Calculated properties

Ge<sub>5</sub>O<sub>12</sub>Si (Cm, monoclinic) | DFT-HSE06 (remark: doubtful: it includes the strain energy of another functional's geometry) | energy of mixing from SiO2 and GeO2 in the Ibam structure 3.498 meV/atom
CaLa2Ir (R-3m) | DFT-PBEsol | lattice constant a 4.136 Å | lattice constant c 29.02 Å | density 5.911 g/cm³ | mean distance to the nearest neighbour 3.144 Å | shortest distance between two atoms 2.830 Å
Ca<sub>2</sub>MgRh<sub>3</sub>, slab model of the (10-10) surface, about 10 Å thick (on the ordered crystal's own axes) | HISS | density of states within about 0.2 eV of the Fermi level 0.408 states/eV per atom
ordered MnSi<sub>0.25</sub>Ge<sub>0.75</sub> (R3, rhombohedral) | DFT-r2SCAN | density of states within about 0.4 eV of the Fermi level 0.442 states/eV per atom | spin polarisation near the Fermi level -19.89 % | largest spin moment on one atom 2.594 μB
(100) AsNbNi surface (Pnma, orthorhombic), 9.4 Å film | PET-OMat-S (machine-learned potential) | surface energy 2.02 J/m2
As (P-3m1), sheet, 4 layers | rVV10 | density of states within about 0.2 eV of the Fermi level 0.132 states/eV per atom
Al<sub>2</sub>Mg<sub>6</sub>Sr (P4/mmm, tetragonal), neutral aluminum monovacancy, 72-atom cell | DFT-HSE06 | density of states within about 0.4 eV of the Fermi level 0.378 states/eV per atom
FeGa<sub>6</sub>Y<sub>2</sub> (Fm-3m, cubic) | PET-OMat-S (machine-learned potential) | longitudinal speed of sound in a polycrystal 4.272 km/s | transverse speed of sound in a polycrystal 2.152 km/s | elastic Debye temperature 271.7 K
CGe<sub>6</sub> (R3m, rhombohedral) | AM05 | density of states within about 0.4 eV of the Fermi level 0.090 states/eV per atom
CaF2 (Pnma) | DFT-HSE06 | volume 12.6 Å³/atom; vs experiment: CaF2 (Fm-3m): volume 13.58 Å³/atom (diffraction)
(0001) hexagonal lanthanum bromide surface (P6<sub>3</sub>/m, hexagonal), 6.7 Å film | DFT-PBEsol | electron affinity 3.55 eV
Mg<sub>4</sub>Zn<sub>5</sub>Zr (P4/mmm, tetragonal) | DFT-r2SCAN | volume 17.4 Å³/atom
CaSSe<sub>3</sub>Sr<sub>5</sub>Te<sub>2</sub> (Cm, monoclinic) | SevenNet-0 (machine-learned potential) | energy of formation -1.93 eV/atom
HgZnSSe (P2221) | Stillinger-Weber (force field) | bulk modulus 70 GPa
(11-20) HgMgS<sub>4</sub>Zn<sub>2</sub> surface (R3m, rhombohedral), 5.9 Å film | HSEsol | theoretical smallest direct gap 3.101 eV
S<sub>6</sub>Se<sub>2</sub>Sn<sub>3</sub>V (P2/m, monoclinic), lead on the tin site (site 2 of 3), 1 in 6 | MACE-MPA-0 (machine-learned potential) (remark: doubtful: it includes the strain energy of another functional's geometry) | substitution energy 0.70 eV
Ga<sub>3</sub>InSSe<sub>3</sub>, neutral sulfur monovacancy in a sheet, 48-atom cell | optB88-vdW | ionization energy 5.56 eV
bixbyite In2O3 (Ia-3), Rh substituting for In (site 1 of 2), 1 in 16 | MS0 (remark: doubtful: it includes the strain energy of another functional's geometry) | substitution energy 1.81 eV
(10-11) NiSiTa surface (R-3m, rhombohedral), 9.9 Å film | DFT-r2SCAN | surface energy 2.34 J/m2
Cu<sub>5</sub>Sn (F-43m, cubic), cadmium on the tin site, 1 in 4 | DFT (LDA) (remark: doubtful: it includes the strain energy of another functional's geometry) | substitution energy 0.23 eV
Sb<sub>3</sub>Sc<sub>10</sub>Sn<sub>3</sub> (P31m, trigonal) | DFT-r2SCAN | density of states within about 0.4 eV of the Fermi level 0.754 states/eV per atom
CuIn<sub>4</sub>Mg (I4/mcm, tetragonal) | DFT (LDA) | density of states within about 0.4 eV of the Fermi level 0.314 states/eV per atom
As<sub>2</sub>Co<sub>4</sub>Hf (P4<sub>2</sub>/mnm, tetragonal) | DFT-r2SCAN | density of states within about 0.4 eV of the Fermi level 0.619 states/eV per atom | spin polarisation near the Fermi level -49.47 % | largest spin moment on one atom 1.571 μB
Sc4BiSb2 (I-42d), neutral Sc interstitial, 28-atom cell, from the pure elements | DFT-PBEsol | defect formation energy 2.55 eV